Calculations on Cr2GaC [P63/mmc] with optB86b-vdW yield a spin contribution to the Cr magnetic moment of 0.52 μB.
Calculations on S11Ta2Tl4 [P-1] (based on the r²SCAN-rVV10 crystal structure) with DD-RSH-CAM with spin-orbit coupling yield a theoretical band gap of 2.37 eV.
Calculations on CeSi [Pnma] with vdW-DF-cx yield a total magnetic moment per atom of 0.36 Bohr magnetons per atom. In experiments on it, the saturation moment per atom is 0.875 μB (orthorhombic FeB-type, single crystal).
Calculations on chalcopyrite AgGaS2 [I-42d] with optB88-vdW yield an elastic tensor component C33 of 72.6 GPa, an elastic tensor component C44 of 20.6 GPa and an elastic tensor component C66 of 30.5 GPa. Experimentally, it has a C33 of 75.8 GPa (chalcopyrite, Brillouin scattering), a C44 of 24.1 GPa (chalcopyrite, Brillouin scattering) and a C66 of 31.4 GPa (average of published measurements).
Calculations on Ba2HgS5 [Pnma] with rev-vdW-DF2 yield a formation energy per atom of -1.25 eV atom⁻¹.
Calculations on C [Fd-3m] with revPBE+D3 yield an elastic tensor component C33 of 1069 GPa, an elastic tensor component C44 of 580 GPa and an elastic tensor component C66 of 580 GPa. In experiments on C (Fd-3m), the C44 is 578 GPa (single crystal, 300 K).
Calculations on Nd2Ti2O7 [P21] with HSE06 yield an a of 7.640 Å, a lattice constant b of 5.473 Å, a c-axis length of 13.118 Å and a unit-cell angle β of 98.44 degrees. When it is measured, a = 7.67, b = 5.46, c = 12.99 Å (on the paper's own axes).
With revTPSS, we obtain for B2H4O4 [P21/c] (remark: it relaxed far from the starting structure) an a of 10.017 Å, a lattice constant b of 7.716 Å, a c-axis length of 9.578 Å and a unit-cell angle β of 133.68 degrees.
Calculations on C15 CaAl2 [Fd-3m] with GGA-PBE yield a V/N of 21.4 Å³ per atom. In experiments on it, the volume is 21.49 Å³/atom (diffraction).
With PET-OMATPES (a learned potential that was trained on r2SCAN), at its own relaxed structure and not DFT's, we obtain for corundum-type Ti2O3 [R-3c] a V/N of 10.4 Å³ per atom. In experiments on it, the volume is 10.53 Å³/atom (diffraction).
Calculations on marcasite-type OsSb2 with GGA-PBE yield a formation energy per atom of 0.01 eV atom⁻¹. Experimentally, it has a formation enthalpy of -22.2 kJ/mol (powder, high-temperature direct synthesis calorimetry).
Calculations on santarosaite (B2CuO4) with r2SCAN0 yield a theoretical band gap of 5.38 eV. Experimentally, it has an optical gap of 4.0 eV (roughly, the edge of charge-transfer absorption, at an unstated temperature).
Calculations on MnGeP2 [I-42d] with vdW-DF2 yield a spin contribution to the Mn magnetic moment of 3.56 μB.
With r2SCAN+rVV10, we obtain for K2NiF4-type O4Sr2Ti a top Γ-point phonon frequency ν_max with the long-range dipole-dipole (LO-TO) correction of 742 cm^-1.
With PBE+D3, we obtain for Ca4GdO(BO3)3 [Cm] a spin contribution to the Gd magnetic moment of 6.77 μB.
With r2SCAN0, we obtain for TbN [Fm-3m] an elastic tensor component C33 of 360 GPa, an elastic tensor component C44 of 134 GPa and an elastic tensor component C66 of 134 GPa.